Relaxed structures from a DFT study of Co on Zr's site in HfZrO4 (Cmmm)

They can include metastable forms and reference structures, such as a clean host or a free molecule. Learned potentials proposed many of the starting structures, and made any amorphous part.

A periodic cell (CoHf12O48Zr11, charge +3, net moment 2 μB), relaxed in HSE06 with forces of up to 0.25 eV/Å left:
72
Lattice="6.855 -6.8707 0 -6.855 -6.8707 0 0 0 -9.7154" pbc="T T T"
O -1.356 -10.273 -9.703
Hf -6.847 -6.864 -9.693
Hf -0.007 -6.864 -9.693
O 2.086 -6.876 -9.714
O 1.359 -3.402 -9.703
O -4.656 -6.844 -9.498
O -2.195 -6.844 -9.502
O -0.031 -12.399 -8.1
Zr 0.007 -10.3 -8.101
O 3.429 -9.041 -8.1
O -3.426 -8.695 -8.099
O 0.025 -8.199 -8.1
Zr 3.428 -6.895 -8.1
Co -3.426 -6.741 -8.098
O 0.034 -5.528 -8.1
O -3.425 -4.922 -8.101
O 3.429 -4.732 -8.1
Zr -0.004 -3.429 -8.099
O -0.022 -1.328 -8.099
O -4.655 -6.844 -6.7
O -2.197 -6.844 -6.701
O -1.356 -10.273 -6.497
O 1.339 -10.317 -6.481
Hf -6.849 -6.864 -6.506
Hf -0.003 -6.864 -6.506
O 2.085 -6.876 -6.484
O 4.772 -6.876 -6.486
Hf -3.426 -3.472 -6.46
O -1.337 -3.446 -6.479
O 1.359 -3.402 -6.497
Hf 3.429 -3.516 -6.41
O 0.05 -12.413 -4.88
Zr -0.003 -10.297 -4.864
O -3.426 -8.979 -4.875
O 3.43 -9.016 -4.873
O -0.064 -8.184 -4.878
Zr -3.426 -6.892 -4.884
Zr 3.431 -6.915 -4.857
O -0.047 -5.543 -4.879
O -3.426 -4.808 -4.866
O 3.43 -4.779 -4.852
Zr 0.006 -3.426 -4.864
O 0.067 -1.314 -4.879
Hf -3.426 -10.279 -3.242
O -1.337 -10.329 -3.241
O 1.332 -10.28 -3.243
Hf -6.838 -6.862 -3.242
O -4.732 -6.885 -3.241
O -2.119 -6.885 -3.241
Hf -0.014 -6.862 -3.242
O 2.092 -6.896 -3.242
O 4.767 -6.896 -3.242
Hf -3.426 -3.478 -3.242
O 1.34 -3.458 -3.243
O -1.329 -3.409 -3.241
O 0.05 -12.413 -1.605
Zr -0.003 -10.297 -1.621
O -3.426 -8.979 -1.609
O 3.429 -9.016 -1.612
O -0.064 -8.184 -1.605
Zr -3.425 -6.892 -1.594
Zr 3.428 -6.915 -1.627
O -0.046 -5.542 -1.604
O -3.426 -4.808 -1.619
O 3.429 -4.779 -1.632
Zr 0.006 -3.426 -1.621
O 0.067 -1.314 -1.606
Hf 3.429 -3.516 -0.074
O 1.34 -10.317 -0.005
O 4.773 -6.876 0
Hf -3.426 -3.472 -0.025
O -1.336 -3.446 -0.004

A periodic cell (CoHf12O48Zr11, charge +3, net moment 4 μB), relaxed in HSE06 with forces of up to 0.16 eV/Å left:
72
Lattice="6.855 -6.8707 0 -6.855 -6.8707 0 0 0 -9.7154" pbc="T T T"
O -1.364 -10.27 -9.698
Hf -0.015 -6.861 -9.678
O 2.068 -6.885 -9.709
O 1.357 -3.411 -9.708
O -2.21 -6.871 -9.495
O -4.685 -6.792 -9.482
O -0.027 -12.401 -8.117
Zr 0.011 -10.298 -8.099
O 3.429 -9.037 -8.1
O -3.426 -8.697 -8.099
O 0.002 -8.186 -8.07
Zr 3.429 -6.903 -8.1
Co -3.426 -6.738 -8.1
O 0.03 -5.53 -8.083
O -3.426 -4.913 -8.1
O 3.429 -4.741 -8.1
Zr -0.008 -3.427 -8.101
O 0.001 -1.315 -8.129
O -4.642 -6.871 -6.704
O -2.166 -6.792 -6.717
O -1.354 -10.282 -6.492
O 1.34 -10.311 -6.481
Hf -6.837 -6.861 -6.521
Hf 0.147 -6.856 -6.481
O 2.144 -6.875 -6.468
O 4.79 -6.885 -6.49
Hf -3.425 -3.466 -6.467
O -1.33 -3.43 -6.477
O 1.367 -3.399 -6.502
Hf 3.436 -3.542 -6.41
O 0.09 -12.422 -4.881
Zr 0.005 -10.298 -4.861
O -3.418 -8.967 -4.888
O 3.435 -9.024 -4.863
O -0.046 -8.179 -4.888
O -0.024 -5.538 -4.884
O -3.421 -4.834 -4.883
Zr 0.009 -3.417 -4.864
O 0.111 -1.3 -4.879
Zr -3.599 -6.897 -4.837
Zr 3.507 -6.929 -4.845
O 3.436 -4.786 -4.845
O -2.125 -6.888 -3.308
Hf -0.002 -6.859 -3.252
O 2.086 -6.901 -3.262
Hf 0.006 -13.729 -3.232
Hf -3.426 -10.288 -3.242
O -1.34 -10.32 -3.246
O 1.334 -10.287 -3.237
O -4.727 -6.888 -3.176
O 4.772 -6.901 -3.222
Hf -3.426 -3.479 -3.242
O -1.33 -3.416 -3.248
O 1.343 -3.45 -3.238
O 0.027 -12.409 -1.6
Zr -0.006 -10.288 -1.62
O -3.434 -8.968 -1.596
O 3.423 -9.024 -1.621
O -0.107 -8.171 -1.605
Zr -3.252 -6.897 -1.648
Zr 3.352 -6.929 -1.639
O -0.086 -5.551 -1.603
O -3.431 -4.833 -1.601
O 3.422 -4.785 -1.639
Zr -0.002 -3.427 -1.623
O 0.049 -1.308 -1.595
Hf 3.422 -3.542 -0.074
O 1.333 -10.301 -0.007
O 4.714 -6.875 -0.016
Hf 6.711 -6.856 -0.002
Hf -3.427 -3.466 -0.018
O -1.336 -3.441 -0.003

A periodic cell (CoHf12O48Zr11, charge -1), relaxed in HSE06 with forces of up to 0.14 eV/Å left:
72
Lattice="6.855 -6.8707 0 -6.855 -6.8707 0 0 0 -9.7154" pbc="T T T"
Hf -3.427 -10.222 -9.689
Hf -6.786 -6.872 -9.701
Hf -0.066 -6.871 -9.699
O 2.084 -6.872 -9.712
O 4.774 -6.872 -9.712
Hf -3.427 -3.521 -9.689
O -4.715 -6.874 -9.619
O -2.136 -6.875 -9.621
O -0.018 -12.406 -8.1
Zr 0 -10.307 -8.099
O 3.429 -9.021 -8.1
O -3.426 -8.872 -8.1
O 0.023 -8.209 -8.101
Co -3.427 -6.877 -8.1
Zr 3.43 -6.873 -8.1
O 0.02 -5.535 -8.101
O -3.425 -4.868 -8.1
O 3.43 -4.721 -8.1
Zr 0.001 -3.436 -8.099
O -0.019 -1.34 -8.1
O -4.715 -6.873 -6.583
O -2.136 -6.874 -6.58
O -1.329 -10.292 -6.478
O 1.332 -10.322 -6.478
Hf -3.427 -10.224 -6.508
Hf -6.786 -6.872 -6.499
Hf -0.063 -6.871 -6.498
O 2.084 -6.871 -6.487
O 4.776 -6.872 -6.487
Hf -3.427 -3.521 -6.508
O -1.329 -3.451 -6.479
O 1.331 -3.422 -6.479
O 0.032 -12.414 -4.869
Zr 0.002 -10.307 -4.864
O 3.429 -8.99 -4.883
O -0.026 -8.2 -4.867
Zr -3.424 -6.875 -4.934
Zr 3.431 -6.873 -4.878
O -0.029 -5.543 -4.869
O 3.43 -4.752 -4.885
Zr 0.002 -3.437 -4.864
O 0.031 -1.33 -4.868
O -3.427 -8.972 -4.844
O -3.427 -4.774 -4.846
O -1.33 -10.33 -3.242
O 1.334 -10.286 -3.242
Hf 3.43 -10.278 -3.243
Hf -6.823 -6.872 -3.242
O -4.756 -6.871 -3.241
O -2.096 -6.872 -3.242
Hf -0.027 -6.871 -3.241
O 2.091 -6.87 -3.242
O 4.768 -6.87 -3.242
O 1.333 -3.46 -3.242
Hf 3.429 -3.467 -3.241
O -1.33 -3.415 -3.242
O 0.032 -12.414 -1.615
Zr 0.002 -10.307 -1.62
O -3.426 -8.971 -1.639
O 3.427 -8.991 -1.602
O -0.026 -8.2 -1.616
Zr -3.427 -6.872 -1.554
Zr 3.429 -6.872 -1.605
O -0.029 -5.544 -1.614
O -3.426 -4.773 -1.638
O 3.429 -4.752 -1.599
Zr 0.002 -3.437 -1.62
O 0.031 -1.33 -1.616
O -1.329 -10.291 -0.006
O 1.331 -10.322 -0.005
O -1.33 -3.451 -0.005
O 1.332 -3.422 -0.005

A periodic cell (CoHf12O48Zr11, charge -1, net moment 4 μB), relaxed in HSE06 with forces of up to 0.13 eV/Å left:
72
Lattice="6.855 -6.8707 0 -6.855 -6.8707 0 0 0 -9.7154" pbc="T T T"
Hf -3.426 -10.246 -9.703
Hf -6.805 -6.872 -9.709
O -4.756 -6.872 -9.693
O -2.096 -6.873 -9.693
Hf -0.048 -6.872 -9.709
Hf -3.426 -3.498 -9.702
O -0.017 -12.407 -8.1
Zr 0.002 -10.307 -8.1
O 3.429 -9.011 -8.1
O -3.426 -8.9 -8.099
O 0.02 -8.208 -8.1
Co -3.427 -6.876 -8.1
Zr 3.429 -6.873 -8.1
O 0.02 -5.536 -8.1
O -3.426 -4.842 -8.101
O 3.429 -4.732 -8.1
Zr 0.001 -3.436 -8.1
O -0.017 -1.337 -8.1
O -1.331 -10.291 -6.48
O 1.334 -10.324 -6.48
Hf -3.426 -10.248 -6.496
Hf -6.805 -6.872 -6.49
O -4.755 -6.872 -6.508
O -2.096 -6.872 -6.506
Hf -0.046 -6.872 -6.49
O 2.093 -6.872 -6.484
O 4.765 -6.872 -6.484
Hf -3.426 -3.499 -6.497
O -1.331 -3.453 -6.48
O 1.334 -3.42 -6.48
O 0.006 -12.41 -4.863
Zr 0.002 -10.307 -4.862
O 3.429 -8.989 -4.878
O -0.002 -8.204 -4.862
Zr -3.425 -6.873 -4.913
Zr 3.43 -6.873 -4.875
O -0.003 -5.54 -4.863
O 3.429 -4.755 -4.878
Zr 0.002 -3.437 -4.862
O 0.006 -1.333 -4.863
O -3.426 -8.977 -4.848
O -3.426 -4.768 -4.849
O -1.331 -10.318 -3.242
O 1.334 -10.297 -3.242
Hf 3.429 -10.287 -3.242
Hf -6.835 -6.872 -3.242
O -4.762 -6.872 -3.242
O -2.09 -6.872 -3.242
Hf -0.016 -6.871 -3.241
O 2.094 -6.872 -3.242
O 4.764 -6.872 -3.242
Hf 3.429 -3.457 -3.241
O -1.331 -3.426 -3.242
O 1.334 -3.448 -3.242
O 0.006 -12.41 -1.621
Zr 0.002 -10.307 -1.622
O -3.426 -8.976 -1.636
O 3.429 -8.989 -1.607
O -0.002 -8.204 -1.621
Zr -3.426 -6.872 -1.572
Zr 3.429 -6.872 -1.609
O -0.003 -5.54 -1.621
O -3.426 -4.768 -1.635
O 3.429 -4.755 -1.606
Zr 0.002 -3.436 -1.622
O 0.006 -1.333 -1.621
O -1.331 -10.29 -0.004
O 1.334 -10.324 -0.004
O 2.093 -6.872 0
O 4.765 -6.872 0
O -1.331 -3.453 -0.004
O 1.334 -3.419 -0.004

A periodic cell (CoHf12O48Zr11, charge -1, net moment 2 μB), relaxed in HSE06 with forces of up to 0.11 eV/Å left:
72
Lattice="6.855 -6.8707 0 -6.855 -6.8707 0 0 0 -9.7154" pbc="T T T"
Hf -3.427 -10.255 -9.691
Hf -6.805 -6.872 -9.709
Hf -0.053 -6.872 -9.695
Hf -3.427 -3.489 -9.692
O -4.729 -6.872 -9.64
O -2.149 -6.873 -9.598
O -0.014 -12.407 -8.103
Zr 0.001 -10.308 -8.099
O -3.426 -8.985 -8.099
O 3.429 -8.983 -8.1
O 0.017 -8.208 -8.096
Co -3.426 -6.874 -8.1
Zr 3.429 -6.872 -8.099
O 0.016 -5.536 -8.096
O -3.426 -4.758 -8.099
O 3.429 -4.761 -8.1
Zr 0.001 -3.436 -8.099
O -0.014 -1.337 -8.103
O -4.703 -6.873 -6.601
O -2.122 -6.873 -6.559
Hf -3.425 -10.255 -6.507
O -1.326 -10.309 -6.475
O 1.331 -10.305 -6.478
Hf -6.799 -6.872 -6.503
Hf -0.047 -6.872 -6.49
O 2.084 -6.872 -6.481
O 4.782 -6.872 -6.482
Hf -3.424 -3.489 -6.507
O -1.325 -3.435 -6.475
O 1.331 -3.438 -6.478
O 0.045 -12.417 -4.874
Zr 0.005 -10.307 -4.864
O -3.431 -8.972 -4.855
O 3.43 -8.979 -4.864
O -0.025 -8.201 -4.864
Zr -3.415 -6.872 -4.929
Zr 3.431 -6.872 -4.871
O -0.026 -5.543 -4.864
O -3.431 -4.772 -4.855
O 3.43 -4.764 -4.864
Zr 0.004 -3.436 -4.864
O 0.044 -1.327 -4.874
O -1.33 -10.324 -3.245
O 1.333 -10.291 -3.24
Hf 3.429 -10.289 -3.242
Hf -6.824 -6.872 -3.245
O -4.751 -6.872 -3.241
O -2.1 -6.872 -3.243
Hf -0.027 -6.872 -3.24
O 2.085 -6.871 -3.241
O 4.773 -6.872 -3.244
O 1.333 -3.454 -3.24
Hf 3.429 -3.455 -3.242
O -1.33 -3.42 -3.245
O 0.029 -12.414 -1.62
Zr -0.001 -10.308 -1.621
O -3.421 -8.973 -1.629
O 3.428 -8.98 -1.621
O -0.04 -8.198 -1.61
Zr -3.437 -6.872 -1.556
Zr 3.427 -6.872 -1.614
O -0.041 -5.547 -1.61
O -3.421 -4.771 -1.629
O 3.428 -4.764 -1.62
Zr -0.001 -3.436 -1.621
O 0.029 -1.33 -1.621
O -1.327 -10.309 -0.006
O 1.328 -10.306 -0.008
O 2.077 -6.872 -0.002
O 4.773 -6.872 -0.003
O -1.327 -3.435 -0.006
O 1.328 -3.438 -0.009

A periodic cell (CoHf12O48Zr11, charge -1, net moment 4 μB), relaxed in HSE06 with forces of up to 0.24 eV/Å left:
72
Lattice="6.855 -6.8707 0 -6.855 -6.8707 0 0 0 -9.7154" pbc="T T T"
Hf -3.428 -10.253 -9.694
Hf -6.811 -6.873 -9.714
O -4.77 -6.872 -9.708
Hf -0.046 -6.872 -9.694
Hf -3.428 -3.492 -9.695
O -2.132 -6.872 -9.627
O -0.015 -12.405 -8.104
Zr 0.001 -10.308 -8.097
O -3.426 -8.959 -8.1
O 3.429 -8.99 -8.1
O 0.018 -8.21 -8.096
Co -3.426 -6.873 -8.1
Zr 3.429 -6.872 -8.097
O 0.018 -5.534 -8.095
O -3.426 -4.783 -8.099
O 3.429 -4.755 -8.1
Zr 0.002 -3.436 -8.099
O -0.015 -1.339 -8.104
O -4.72 -6.872 -6.573
Hf -3.424 -10.253 -6.505
O -1.327 -10.305 -6.474
O 1.334 -10.31 -6.479
Hf -6.806 -6.872 -6.504
O -2.082 -6.872 -6.492
Hf -0.041 -6.872 -6.485
O 2.093 -6.872 -6.481
O 4.779 -6.872 -6.481
Hf -3.424 -3.491 -6.503
O -1.327 -3.439 -6.475
O 1.333 -3.434 -6.479
O 0.028 -12.416 -4.873
Zr 0.007 -10.307 -4.864
O -3.434 -8.975 -4.854
O 3.431 -8.981 -4.867
O -0.003 -8.204 -4.857
Zr -3.404 -6.872 -4.917
Zr 3.428 -6.872 -4.873
O -0.003 -5.54 -4.857
O -3.434 -4.77 -4.853
O 3.431 -4.762 -4.867
Zr 0.007 -3.437 -4.863
O 0.028 -1.328 -4.873
O -1.331 -10.319 -3.247
O 1.334 -10.296 -3.238
Hf 3.429 -10.288 -3.243
Hf -6.831 -6.872 -3.248
O -4.754 -6.872 -3.24
O -2.098 -6.872 -3.243
Hf -0.02 -6.872 -3.239
O 2.089 -6.872 -3.239
O 4.769 -6.872 -3.246
Hf 3.429 -3.456 -3.243
O -1.331 -3.425 -3.247
O 1.334 -3.448 -3.237
O 0.006 -12.411 -1.627
Zr -0.004 -10.308 -1.623
O -3.417 -8.976 -1.631
O 3.427 -8.982 -1.617
O -0.024 -8.198 -1.611
Zr -3.449 -6.872 -1.567
Zr 3.43 -6.872 -1.614
O -0.025 -5.546 -1.611
O -3.418 -4.769 -1.631
O 3.428 -4.761 -1.617
Zr -0.004 -3.436 -1.622
O 0.005 -1.332 -1.628
O -1.329 -10.304 -0.005
O 1.329 -10.31 -0.009
O 2.082 -6.872 -0.002
O 4.763 -6.872 -0.002
O -1.33 -3.44 -0.005
O 1.329 -3.434 -0.009

A periodic cell (CoHf12O48Zr11, charge +1, net moment 4 μB), relaxed in HSE06 with forces of up to 0.18 eV/Å left:
72
Lattice="6.855 -6.8707 0 -6.855 -6.8707 0 0 0 -9.7154" pbc="T T T"
Hf -3.426 -10.27 -9.697
O 4.789 -6.872 -9.702
Hf 6.85 -6.872 -9.678
Hf -3.426 -3.474 -9.698
O -2.132 -6.871 -9.589
O -4.622 -6.871 -9.477
O 0.004 -12.417 -8.077
Zr 0.008 -10.301 -8.1
O -3.439 -8.983 -8.091
O 3.419 -8.971 -8.106
O 0.024 -8.2 -8.106
Co -3.38 -6.869 -8.125
Zr 3.363 -6.872 -8.119
O 0.024 -5.544 -8.106
O -3.439 -4.762 -8.091
O 3.419 -4.775 -8.106
Zr 0.008 -3.443 -8.1
O 0.004 -1.327 -8.077
O -4.701 -6.871 -6.711
O -2.215 -6.871 -6.745
Hf -3.428 -10.289 -6.507
O -1.332 -10.329 -6.482
O 1.329 -10.284 -6.471
Hf 0.003 -6.872 -6.513
O 2.058 -6.872 -6.471
O 4.722 -6.872 -6.485
Hf 6.714 -6.872 -6.483
Hf -3.428 -3.455 -6.506
O 1.329 -3.46 -6.471
O -1.331 -3.415 -6.482
O 0.058 -12.428 -4.883
Zr -0.006 -10.305 -4.867
O 3.427 -8.976 -4.854
O -3.431 -8.937 -4.892
O -0.099 -8.183 -4.882
O -0.098 -5.561 -4.882
O -3.431 -4.808 -4.891
O 3.427 -4.769 -4.853
Zr -0.006 -3.439 -4.867
O 0.058 -1.316 -4.883
Zr -3.321 -6.872 -4.781
Zr 3.405 -6.872 -4.842
O 1.331 -10.29 -3.25
O -4.702 -6.872 -3.252
O 1.331 -3.454 -3.25
O -1.337 -10.326 -3.242
Hf 3.423 -10.29 -3.24
Hf -6.806 -6.872 -3.239
O -2.095 -6.872 -3.194
Hf 0.019 -6.872 -3.237
O 2.091 -6.872 -3.233
O 4.793 -6.872 -3.249
Hf 3.423 -3.455 -3.239
O -1.337 -3.418 -3.242
O 0.089 -12.433 -1.597
Zr 0.002 -10.307 -1.621
O -3.439 -8.956 -1.618
O 3.436 -8.979 -1.633
O -0.041 -8.195 -1.62
Zr 3.471 -6.872 -1.622
O -0.041 -5.549 -1.62
O -3.439 -4.788 -1.619
O 3.436 -4.766 -1.633
Zr 0.002 -3.437 -1.62
O 0.089 -1.311 -1.597
Zr -3.422 -6.872 -1.534
O -1.327 -10.323 -0.007
O 1.331 -10.299 -0.009
Hf -0.005 -6.872 0
O 2.087 -6.872 -0.028
O -1.327 -3.421 -0.006
O 1.331 -3.445 -0.009

A periodic cell (CoHf12O48Zr11, charge +3), relaxed in HSE06 with forces of up to 0.22 eV/Å left:
72
Lattice="6.855 -6.8707 0 -6.855 -6.8707 0 0 0 -9.7154" pbc="T T T"
O -1.376 -10.255 -9.689
O 1.333 -10.292 -9.711
O 2.108 -6.864 -9.704
Hf 6.705 -6.886 -9.691
Hf -0.006 -6.847 -9.68
O -1.342 -3.442 -9.707
O 1.352 -3.423 -9.712
O -2.114 -6.742 -9.526
O -4.584 -7.123 -9.399
O -4.048 -8.16 -8.654
O 0.013 -12.404 -8.128
Zr -0.003 -10.294 -8.093
O 3.427 -9.028 -8.08
O 0.042 -8.188 -8.083
Zr 3.422 -6.91 -8.082
O 0.067 -5.526 -8.069
O -3.484 -4.899 -8.131
O 3.42 -4.688 -8.104
Zr 0 -3.426 -8.09
O -0.028 -1.317 -8.081
Co -3.3 -6.639 -8.012
O -2.165 -6.896 -6.782
O -4.648 -6.742 -6.571
O -1.388 -10.283 -6.497
O 1.324 -10.317 -6.463
Hf 0.125 -6.862 -6.487
Hf -6.777 -6.835 -6.498
O 4.792 -6.833 -6.487
O -1.35 -3.466 -6.488
O 1.371 -3.406 -6.479
O 2.15 -6.858 -6.446
Hf -3.449 -3.461 -6.439
Hf 3.417 -3.672 -6.319
Zr -0.022 -10.296 -4.85
O -3.415 -9.005 -4.914
O 3.437 -9.037 -4.863
O -0.045 -8.184 -4.889
Zr -3.551 -6.906 -4.858
O -0.025 -5.541 -4.882
O -3.387 -4.821 -4.858
Zr -0.016 -3.417 -4.859
O 0.085 -1.3 -4.87
O 0.048 -12.409 -4.841
Zr 3.554 -6.969 -4.832
O 3.439 -4.83 -4.772
O -2.079 -6.889 -3.278
Hf 0.035 -6.865 -3.257
O 2.118 -6.922 -3.265
O -1.348 -10.314 -3.224
O 1.327 -10.285 -3.236
Hf -3.435 -10.234 -3.223
Hf -6.806 -6.863 -3.209
O -4.685 -6.897 -3.188
O 4.798 -6.914 -3.196
Hf -3.436 -3.514 -3.232
O -1.341 -3.419 -3.234
O 1.337 -3.436 -3.243
O 0.07 -12.42 -1.562
Zr 0 -10.288 -1.608
O -3.411 -8.961 -1.604
O 3.426 -9.018 -1.62
O -0.076 -8.172 -1.599
Zr -3.184 -6.877 -1.634
Zr 3.369 -6.931 -1.641
O -0.032 -5.547 -1.621
O -3.459 -4.824 -1.591
O 3.418 -4.778 -1.642
Zr -0.006 -3.434 -1.619
O 0.057 -1.318 -1.58
Hf 3.414 -3.555 -0.112
Hf 3.425 -10.295 -0.028
O 4.726 -6.874 -0.002

A periodic cell (CoHf12O48Zr11, charge +3, net moment 2 μB), relaxed in HSE06 with forces of up to 0.37 eV/Å left:
72
Lattice="6.855 -6.8707 0 -6.855 -6.8707 0 0 0 -9.7154" pbc="T T T"
O -1.372 -10.266 -9.686
O 1.339 -10.291 -9.714
O 4.712 -6.868 -9.706
Hf 6.682 -6.892 -9.692
Hf 0 -6.847 -9.679
O -1.342 -3.426 -9.706
O -2.15 -6.741 -9.5
O -4.585 -7.243 -9.389
O -4.004 -8.254 -8.657
O 0.026 -12.411 -8.137
Zr 0.007 -10.293 -8.093
O 3.415 -9.001 -8.083
O 0.045 -8.192 -8.091
Zr 3.373 -6.896 -8.074
O 0.05 -5.527 -8.07
O -3.439 -4.859 -8.11
O 3.417 -4.679 -8.103
Zr 0.007 -3.431 -8.09
O -0.036 -1.322 -8.082
Co -3.332 -6.62 -8.015
O -2.17 -6.915 -6.681
O -4.628 -6.749 -6.634
O -1.373 -10.289 -6.494
O 1.339 -10.318 -6.469
Hf 0.049 -6.866 -6.485
Hf -6.82 -6.839 -6.504
O 4.783 -6.83 -6.495
O -1.336 -3.441 -6.477
O 1.376 -3.41 -6.481
O 2.118 -6.856 -6.44
Hf -3.426 -3.446 -6.441
Hf 3.427 -3.659 -6.318
O 0.065 -12.413 -4.853
Zr -0.003 -10.296 -4.851
O -3.427 -9.005 -4.906
O -0.036 -8.189 -4.877
Zr -3.484 -6.899 -4.895
O -0.024 -5.54 -4.872
O -3.406 -4.809 -4.863
Zr -0.004 -3.419 -4.856
O 0.1 -1.297 -4.876
O 3.438 -9.023 -4.849
Zr 3.523 -6.965 -4.833
O 3.438 -4.822 -4.777
O -2.074 -6.886 -3.295
Hf 0.043 -6.865 -3.252
O 2.116 -6.91 -3.256
O -1.34 -10.322 -3.23
O 1.332 -10.286 -3.228
Hf -3.429 -10.238 -3.221
Hf -6.792 -6.86 -3.216
O -4.673 -6.89 -3.198
O 4.801 -6.901 -3.209
Hf -3.432 -3.508 -3.233
O -1.339 -3.42 -3.238
O 1.341 -3.437 -3.233
Zr -3.205 -6.877 -1.673
O 0.073 -12.425 -1.559
Zr -0.003 -10.292 -1.608
O -3.397 -8.957 -1.608
O 3.435 -9.006 -1.624
O -0.093 -8.174 -1.594
Zr 3.39 -6.925 -1.645
O -0.064 -5.548 -1.618
O -3.451 -4.82 -1.581
O 3.429 -4.775 -1.643
Zr -0.009 -3.434 -1.618
O 0.055 -1.317 -1.582
Hf 3.417 -3.549 -0.109
Hf 3.427 -10.278 -0.025
O 2.089 -6.851 -0.004
O 1.349 -3.437 -0.003

A periodic cell (CoHf12O48Zr11, net moment 1 μB), relaxed in HSE06 with forces of up to 0.13 eV/Å left:
72
Lattice="6.855 -6.8707 0 -6.855 -6.8707 0 0 0 -9.7154" pbc="T T T"
Hf -3.426 -10.268 -9.702
Hf -6.832 -6.872 -9.696
Hf -0.02 -6.872 -9.695
Hf -3.426 -3.477 -9.701
O -4.681 -6.873 -9.557
O -2.172 -6.873 -9.554
O -0.012 -12.408 -8.1
Zr 0.002 -10.307 -8.099
O -3.426 -8.959 -8.1
O 3.429 -8.987 -8.1
O 0.016 -8.206 -8.099
Co -3.426 -6.875 -8.1
Zr 3.429 -6.872 -8.1
O 0.016 -5.538 -8.099
O -3.426 -4.784 -8.1
O 3.429 -4.756 -8.1
Zr 0.002 -3.436 -8.1
O -0.013 -1.336 -8.1
O -4.68 -6.873 -6.645
O -2.17 -6.873 -6.642
Hf -3.426 -10.268 -6.497
O -1.329 -10.313 -6.477
O 1.333 -10.302 -6.477
Hf -6.832 -6.872 -6.504
Hf -0.02 -6.872 -6.503
O 2.08 -6.872 -6.482
O 4.778 -6.872 -6.481
Hf -3.426 -3.477 -6.498
O -1.329 -3.431 -6.477
O 1.333 -3.442 -6.478
O 0.061 -12.422 -4.876
Zr 0.002 -10.308 -4.865
O -3.426 -8.961 -4.862
O 3.429 -8.98 -4.861
O -0.056 -8.193 -4.875
Zr -3.425 -6.872 -4.9
Zr 3.429 -6.872 -4.865
O -0.056 -5.551 -4.875
O -3.426 -4.783 -4.862
O 3.429 -4.764 -4.861
Zr 0.002 -3.436 -4.865
O 0.06 -1.322 -4.876
O -1.33 -10.329 -3.243
O 1.334 -10.286 -3.242
Hf 3.429 -10.29 -3.242
Hf -6.831 -6.872 -3.242
O -4.74 -6.872 -3.241
O -2.112 -6.872 -3.243
Hf -0.021 -6.872 -3.242
O 2.082 -6.872 -3.242
O 4.776 -6.872 -3.242
O 1.334 -3.459 -3.241
Hf 3.429 -3.454 -3.242
O -1.33 -3.415 -3.242
O 0.059 -12.422 -1.608
Zr 0.001 -10.307 -1.62
O -3.425 -8.961 -1.622
O 3.429 -8.98 -1.623
O -0.057 -8.193 -1.608
Zr -3.427 -6.872 -1.584
Zr 3.43 -6.872 -1.619
O -0.058 -5.551 -1.608
O -3.425 -4.783 -1.622
O 3.43 -4.764 -1.623
Zr 0.001 -3.436 -1.619
O 0.059 -1.322 -1.609
O -1.329 -10.313 -0.006
O 1.332 -10.302 -0.007
O 2.08 -6.872 -0.003
O 4.778 -6.872 -0.003
O -1.329 -3.431 -0.007
O 1.332 -3.442 -0.007

A periodic cell (CoHf12O48Zr11, net moment 5 μB), relaxed in HSE06:
72
Lattice="6.855 -6.8707 0 -6.855 -6.8707 0 0 0 -9.7154" pbc="T T T"
Hf -3.426 -10.264 -9.703
Hf -6.832 -6.872 -9.704
Hf -0.019 -6.872 -9.703
Hf -3.426 -3.481 -9.702
O -4.71 -6.872 -9.591
O -2.144 -6.872 -9.588
O -0.018 -12.41 -8.1
Zr 0.002 -10.307 -8.1
O 3.429 -8.999 -8.1
O -3.426 -8.919 -8.1
O 0.021 -8.205 -8.1
Co -3.426 -6.875 -8.099
Zr 3.429 -6.872 -8.1
O 0.021 -5.539 -8.1
O -3.426 -4.824 -8.1
O 3.429 -4.745 -8.1
Zr 0.001 -3.437 -8.1
O -0.018 -1.334 -8.1
O -4.708 -6.872 -6.611
O -2.142 -6.872 -6.607
Hf -3.426 -10.264 -6.496
O -1.331 -10.303 -6.479
O 1.334 -10.312 -6.479
Hf -6.833 -6.872 -6.496
Hf -0.02 -6.872 -6.496
O 2.087 -6.872 -6.482
O 4.771 -6.872 -6.482
Hf -3.426 -3.481 -6.497
O -1.331 -3.441 -6.479
O 1.335 -3.432 -6.479
O 0.04 -12.418 -4.87
Zr 0.002 -10.307 -4.864
O -3.426 -8.963 -4.861
O 3.429 -8.986 -4.869
O -0.036 -8.197 -4.87
Zr -3.424 -6.872 -4.9
Zr 3.428 -6.872 -4.865
O -0.036 -5.547 -4.87
O -3.426 -4.781 -4.861
O 3.429 -4.758 -4.869
Zr 0.002 -3.436 -4.864
O 0.04 -1.325 -4.87
O -1.332 -10.321 -3.242
O 1.335 -10.293 -3.242
Hf 3.429 -10.291 -3.242
Hf -6.836 -6.872 -3.242
O -4.741 -6.872 -3.242
O -2.111 -6.872 -3.242
Hf -0.016 -6.872 -3.242
O 2.087 -6.872 -3.241
O 4.771 -6.872 -3.243
O 1.335 -3.451 -3.242
Hf 3.429 -3.453 -3.242
O -1.332 -3.423 -3.242
O 0.039 -12.418 -1.615
Zr 0.001 -10.307 -1.62
O -3.426 -8.963 -1.623
O 3.429 -8.986 -1.615
O -0.037 -8.196 -1.614
Zr -3.428 -6.872 -1.583
Zr 3.43 -6.872 -1.619
O -0.036 -5.547 -1.614
O -3.426 -4.781 -1.623
O 3.429 -4.758 -1.615
Zr 0.001 -3.437 -1.62
O 0.039 -1.326 -1.615
O -1.331 -10.303 -0.005
O 1.334 -10.312 -0.005
O 2.086 -6.872 -0.002
O 4.772 -6.872 -0.002
O -1.331 -3.441 -0.005
O 1.334 -3.432 -0.005
